Calculated properties

tetragonal ordered ZnTe0.25Se0.75 (1 1 0) surface [I-42m], against: ZnTe | r2SCAN+rVV10 | depth of the valence band maximum below the vacuum level in semilocal DFT 5.78 eV | electron affinity Eea calculated with a semilocal XC functional 4.04 eV
monoclinic Ca2ZnWO6 (calcium zinc tungsten oxide) [P21/c] | r2SCAN+U | shear modulus μ 67 GPa | elastic modulus 177 GPa
tetragonal Zn2SnS4 (zinc tin sulfide) [I-42m] | r2SCAN+rVV10 | heat of formation -0.73 eV atom⁻¹
triclinic TbCuW2O8 (terbium copper tungsten oxide) [P-1], (0 1 -1) face | r2SCAN | E_surf 0.63 J/m^2
trigonal Li-Y-Zn compound LiY3Zn2 (11-20) surface [P-3m1] | r2SCAN | E_surf 1.06 J/m^2
orthorhombic Ca5Al6O14 (calcium aluminum oxide) [Cmc21] | r2SCAN | net magnetic moment μ 0.00 μ_B/atom
cubic Ba3Bi4O12 (barium bismuth oxide) [Im-3m], (4 1 1) face | r2SCAN | E_surf 0.84 J/m^2
Cr2C [Pnnm], no spin | r2SCAN | B0 298 GPa
triclinic Cu2ZnSiTeSe3 [P1] | r2SCAN+rVV10 | shear modulus μ 30 GPa | elastic modulus 80 GPa
tetragonal Cu8As (copper arsenide) [I4/mmm], (3 0 1) face | RPBE (remark: on (301), nearest to Cu) | DFT-RPBE O2 dissociation barrier starting from the gas-phase molecule 0.10 eV
tetragonal Sc-Ni-Ga compound Sc2NiGa8 (1 1 2) surface [P4/mmm], treated as non-magnetic | r2SCAN | work function Φ 4.30 eV
triclinic Zr7N8 (zirconium nitride) [P-1] | PBEsol | cell volume per atom 12.4 Å³ per atom
AgZnAl [P3m1] | r2SCAN | ρ 7.00 g/cm^3 | decomposition energy ΔEd (compound minus competing phases) 36 meV per atom | cohesive energy 2.65 eV atom⁻¹ | density of states at the Fermi level 0.29 per eV per atom
hcp Sc (0001) surface [P63/mmc] | r2SCAN+rVV10 | E_surf 1.51 J/m^2
tetragonal La2Ir4ZnGe3 (lanthanum iridium zinc germanide) [P-4m2] | r2SCAN | cell volume per atom 18.6 Å³ per atom
monoclinic NaYO2 (sodium yttrium oxide) [C2/c] | r2SCAN | cell volume per atom 13.6 Å³ per atom [measured: volume 13.62 Å³/atom (diffraction)]
monoclinic CuGaSeS [Cc] | derived from HSE06, and from the study of doping limits (r2SCAN, against HSE06's band edges) | separation of the n-type and p-type Fermi-level pinning energies 1.47 eV
tetragonal Nb-Ga compound Nb5Ga3 [I4/mcm] | r2SCAN | ρ 8.32 g/cm^3 | decomposition energy ΔEd (compound minus competing phases) 9 meV per atom | cohesive energy 5.48 eV atom⁻¹ | density of states at the Fermi level 0.53 per eV per atom
tetragonal CuCd2GaTe4 (copper cadmium gallium telluride) [I-42m], (1 1 0) face | r2SCAN | E_surf 0.30 J/m^2
tetragonal Li2BaSiTe4 [I-42m] | HSE06 | theoretical energy band gap 1.41 eV
hexagonal Sc-Pd-In compound Sc3Pd2In3 (10-10) surface [P-62m] | the study of adsorption in HSE06+D4 (starting from r2SCAN's structures) | energy of adsorption of oxygen from D4-corrected HSE06 -2.43 eV
trigonal Ti4VGe3 (titanium vanadium germanide) [P-31m] | PBEsol | heat of formation -0.73 eV atom⁻¹
BiInTe [P-3m1] | r2SCAN | B0 18 GPa
monoclinic Cd2Ge2SbAs3 (2 1 0) surface [C2] | r2SCAN+rVV10 | E_surf 0.68 J/m^2
orthorhombic Ca-Cu-In compound CaCuIn3 [Pnma] | r2SCAN | B0 57 GPa
orthorhombic In2O3 (indium oxide) [Pnma] | r2SCAN+rVV10 | cell volume per atom 11.6 Å³ per atom [measured: In2O3 (R-3c): volume 12.61 Å³/atom (diffraction)]
RbCrF6 [R-3] | r2SCAN+U (remark: the magnetic order is undecided) | maximum magnetic moment on an individual atom 0.87 μ_B | magnetisation μ0M 0.10 T | energy of the lowest non-ferromagnetic order relative to the ferromagnetic state 0.0 meV per magnetic atom
cubic Co-Ni compound Co25Ni4 [I-43m], dilute Pd solute | r2SCAN | solution enthalpy ΔH_sol of palladium -0.35 eV | Pd dissolution enthalpy under solute-saturated conditions -0.31 eV | misfit volume of Pd 3.7 Å^3
monoclinic Fe-Al compound Fe3Al8 [C2/c] | r2SCAN | majority-minus-minority spin polarisation of the current 0.00 % | lowest intraband plasma frequency over all polarization directions 1.18 eV | largest principal plasma frequency 1.66 eV | ρ × λ 57.4 10⁻¹⁶ Ω m² | best-axis ρλ product 45.7 10⁻¹⁶ Ω m² | (ρλ)_max (worst axis) 79.8 10⁻¹⁶ Ω m²
tetragonal ReCd7In16Ge8As32 [I-42m] | r2SCAN+rVV10 | theoretical energy band gap 0.00 eV
CuAl5Se8 [F-43m] | a fit to the RPA's screening (on r2SCAN's bands) | inverse screening length 1.24 Å⁻¹
orthorhombic K-Au-Sn compound KAu3Sn3 (1 2 1) surface [Pmmn] | r2SCAN | E_surf 0.47 J/m^2